Simulation summary

[r2SCAN] As1 Ba1 Cr1 F1 (space group P4/nmm): V/N = 21.7 Å³ per atom
[PBE] TbPdCu4 (space group F-43m) (remark: 4f moments left out): total magnetic moment per atom = 0.00 μB per atom
[r2SCAN] HgCdS2 (space group P-4m2): G-modulus = 16 GPa, Young's modulus of elasticity = 43 GPa
[PBE] TbPd4In3 (space group Im-3m): compression modulus = 105 GPa
[r²SCAN+U] Fe7 O12 Ti1 (space group C2/m): largest local moment = 3.94 μ_B, net magnetization = 0.76 T, min(E_non-FM) − E_FM = -165 meV per magnetic atom
[r2SCAN] Bi1 V2 (space group I4/mmm): V/N = 19.6 Å³ per atom
[PBE] F6 Hf1 Li1 Rb1 (space group F-43m): total magnetic moment per atom = 0.00 μB per atom
[r2SCAN] Cd3 Hg2 O5 (space group Cmcm): V/N = 14.5 Å³ per atom
[PBEsol+DMFT at 600 K with a fixed double counting] Ni9Bi (space group I4/mmm), double counting: fixed, kelvin: 600: DMFT magnetic-ion character of the band-edge states (lesser of the two edge values, 0 if there is no gap or a broad band defines it) = 0.0 %
[r2SCAN] LaNi3Al6 (space group P6/mmm), no spin: V/N = 15.5 Å³ per atom
[r2SCAN] Ruddlesden–Popper NaLaTiO4: density ρ = 4.91 g/cm^3, E_compound − E_competing phases = -1 meV per atom, cohesion energy = 6.25 eV atom⁻¹
[r2SCAN] Y3PdAg2Al3 (space group P-62m): total magnetic moment per atom = 0.00 μB per atom
[r²SCAN+U] 6H-RbNiF3: total magnetic moment per atom = 0.13 μB per atom [experiment: net moment 0.151 μB/atom (at 4.2 K, from the saturation magnetisation, on a single crystal)]
[HSE06] Ca1 Mn1 N2 (space group R-3m): E_form = -0.54 eV atom⁻¹
[r2SCAN] ScCo2Zn (space group Fm-3m): density ρ = 7.05 g/cm^3, cohesion energy = 3.82 eV atom⁻¹, density of states at the Fermi level = 0.608 per eV per atom
[PBE] Co1 Ge1 Ta3 (space group Pmc2_1): E_form = -0.25 eV atom⁻¹
[a learned potential, on a structure that the potential relaxed and DFT didn't] YVS3 (space group R3c): equilibrium volume V_0 from ML force field relaxation only (no DFT relaxation) = 20.48 Å³ per atom, E_f (MLIP energy and geometry, not DFT-relaxed) = -1.639 eV atom⁻¹, energy relative to competing phases from a machine-learning potential, on a geometry optimized with the potential but not with DFT = 138 meV per atom
[r²SCANh] Ag1 Li3 O2 (space group Ibam): calculated direct band gap = 3.10 eV, density ρ = 4.29 g/cm^3, E_compound − E_competing phases = 93 meV per atom
[PBE] Li2WO4-IV: total magnetic moment per atom = 0.00 μB per atom
[HSE06] Cu5 Na1 Se3 (space group P4/nmm): V/N = 17.4 Å³ per atom
[PBEsol+DMFT at 600 K with no U on the anions, paramagnetic] Mn1 O3 Rb2 (space group C2/c), double counting: following, kelvin: 600: calculated paramagnetic-phase band gap from dynamical mean-field theory = 1.3 eV, maximum persistent local magnetic moment along one axis in the paramagnetic state (DMFT) = 2.8 μ_B, largest DMFT instantaneous local moment m_inst along the spin quantisation axis = 3.08 μ_B
[r²SCAN+U] Ba6 Fe2 O9 (space group Cmmm): total magnetic moment per atom = 0.00 μB per atom
[r²SCAN+D4] thenardite-type Ag2SO4: E_form = -1.01 eV atom⁻¹ [experiment: formation enthalpy -717.1 kJ/mol (orthorhombic, 298 K)]
[HSE06] Cd1 O3 Pb1 (space group R-3): calculated direct band gap = 1.17 eV
[r²SCAN+rVV10] Br2 Cu1 O2 Sr2 (space group I4/mmm): E_form = -2.23 eV atom⁻¹
[r²SCAN+U] Co1 Cr1 F6 (space group P-1): V/N = 11.6 Å³ per atom
[r2SCAN] Ca1 Fe2 O1 S2 (space group Pmmn): largest local moment = 3.10 μ_B, net magnetization = 0.00 T, spin polarization ratio at the Fermi energy (absolute value) = 0.0 %, min(E_non-FM) − E_FM = -62 meV per magnetic atom
[r2SCAN] S10 Sc7 U2 (space group Pm): largest local moment = 2.33 μ_B, net magnetization = 0.00 T, spin polarization ratio at the Fermi energy (absolute value) = 0.0 %, min(E_non-FM) − E_FM = -15 meV per magnetic atom
[r2SCAN] N2 Nb1 (space group P2_1/c): E_form = -0.73 eV atom⁻¹
[LDA against the same mixture] Ni3 Sb1 (space group Pmmn), compare: mixture: ΔE_LDA vs. competing-phase mixture = -28 meV per atom
[r2SCAN] Ag1 Cs1 F2 (space group P3_121): density ρ = 5.13 g/cm^3, E_compound − E_competing phases = 54 meV per atom, cohesion energy = 3.32 eV atom⁻¹
[HSE06] delafossite AgTaN2: calculated electronic band gap = 1.79 eV